Q: What does BLYP give for NaOH (R3m) (remark: doubtful: the cell is unstable against strain in DFT)?
A: The elastic constant C11 is 25.06 GPa, the elastic constant C12 is 39.47 GPa, the elastic constant C13 is 3.94 GPa, the elastic constant C33 is 29.39 GPa and the elastic constant C44 is 16.51 GPa.

Task: estimate the GGA-PBEsol result for MnBO3 (R-3c) (remark: doubtful: the cell is unstable against strain in DFT).
Answer: elastic constant C11 84.14 GPa, elastic constant C12 446.3 GPa, elastic constant C13 117.1 GPa, elastic constant C33 233.8 GPa and elastic constant C44 -82.45 GPa

Q: What does GGA-PBEsol give for La2Co2Si (R-3m) (remark: doubtful: the cell is unstable against strain in DFT)?
A: The elastic constant C11 is 63.62 GPa, the elastic constant C12 is 74.45 GPa, the elastic constant C13 is 3.63 GPa, the elastic constant C33 is 43.05 GPa and the elastic constant C44 is -7.66 GPa.

Task: estimate the r2SCAN meta-GGA result for ZrSi4C5 (P3m1) (remark: doubtful: the cell is unstable against strain in DFT).
Answer: elastic constant C11 364.1 GPa, elastic constant C12 147.2 GPa, elastic constant C13 68.14 GPa, elastic constant C33 494.5 GPa and elastic constant C44 -933.5 GPa

Task: estimate the GGA-PBEsol result for BaInAlF6 (P312) (remark: doubtful: the cell is unstable against strain in DFT).
Answer: elastic constant C11 48.00 GPa, elastic constant C12 70.00 GPa, elastic constant C13 15.01 GPa, elastic constant C33 19.29 GPa and elastic constant C44 3.89 GPa

Task: estimate the CHGNet 0.3.0 (machine-learned potential) result for Zr6C2O (P42/mnm).
Answer: elastic constant C11 84.61 GPa, elastic constant C12 176.7 GPa, elastic constant C13 118.0 GPa, elastic constant C33 195.2 GPa and elastic constant C44 30.92 GPa

Q: What does PET-OMat-S (machine-learned potential) give for WMo2Ni (R-3m)?
A: The elastic constant C11 is 205.9 GPa, the elastic constant C12 is 361.1 GPa, the elastic constant C13 is 129.3 GPa, the elastic constant C33 is 389.0 GPa and the elastic constant C44 is -60.73 GPa.

Task: estimate the r2SCAN meta-GGA result for YVO3 (Pm-3m) (remark: doubtful).
Answer: elastic constant C11 189.2 GPa, elastic constant C12 213.6 GPa, elastic constant C44 54.26 GPa and largest spin moment on one atom 1.720 μB
Measurements on YVO3 (low-temperature perovskite phase (below 75 K), Pnma) find an ordered moment of 1.72 μB (single crystal, for V, neutron diffraction magnetic refinement).